Simulation summary

NiCu7 (space group Cmmm) | EAM (force field) (remark: without LO-TO splitting) | highest Γ-point phonon frequency: 286 1/cm
HgCdSe2 (space group No. 156), at 4 gigapascals | rev-vdW-DF2 (remark: without LO-TO splitting) | highest Γ-point phonon frequency: 198 1/cm
CsK3Cl4 (space group Pm-3m), +1.6% biaxial strain in the (001) plane | CHGNet 0.3.0 (machine-learned potential) (remark: without LO-TO splitting) | highest Γ-point phonon frequency: 138 1/cm
HfRuN2 (space group No. 164) | PET-OMat-S (machine-learned potential) (remark: without LO-TO splitting) | highest Γ-point phonon frequency: 427 1/cm
hcp In (space group No. 194) | GGA-PBEsol (remark: without LO-TO splitting) | highest Γ-point phonon frequency: 124 1/cm
BN (space group Fmm2), +4.5% biaxial strain in the (010) plane, other dimensions held | DFT-LDA (remark: without LO-TO splitting) | highest Γ-point phonon frequency: 1176 1/cm [measured: unstrained BN (hexagonal, AA' stacking, P63/mmc): highest zone-centre phonon 1366 cm⁻¹ (Raman spectroscopy)]
MoTiS4 (space group No. 65) | GGA-PBE (remark: without LO-TO splitting) | highest Γ-point phonon frequency: 421 1/cm
SnVN2F2 (space group No. 6) | PET-OMat-S (machine-learned potential) (remark: without LO-TO splitting) | highest Γ-point phonon frequency: 768 1/cm